First-principles data

In the lab, LiCoO2 (R-3m) shows a shear modulus of 80 GPa (pulse-echo ultrasound), a Young's modulus of 191 GPa (nanoindentation) and a Poisson's ratio of 0.24 (pulse-echo ultrasound). r2SCAN+rVV10 gives layered LiCoO2 [R-3m] a shear modulus (isotropic average) of 106 GPa, a polycrystalline elastic modulus E of 263 GPa, an isotropic transverse contraction ratio of 0.240, a C11 of 407 GPa, a C12 of 111 GPa and a C13 of 72.2 GPa.
In experiments on Ga4Pb4GeS12 (P-421c), the band gap is 2.35 eV (optical spectrum). DD-r2SCANH with spin-orbit coupling gives Ga4Pb4GeS12 [P-42_1c] (using the r²SCAN-relaxed structure) a calculated bandgap energy of 3.13 eV.
In the lab, ZnGdCsTe3 (Cmcm) shows a band gap of 2.12 eV (orthorhombic, approximate). DFT-HSE06 predicts that ZnGdCsTe3 [Cmcm] (r2SCAN+rVV10 optimized structure) has a calculated Eg^dir of 2.15 eV.
optB86b-vdW gives galenobismutite (Bi2PbS4) a formation energy of -0.48 eV atom⁻¹.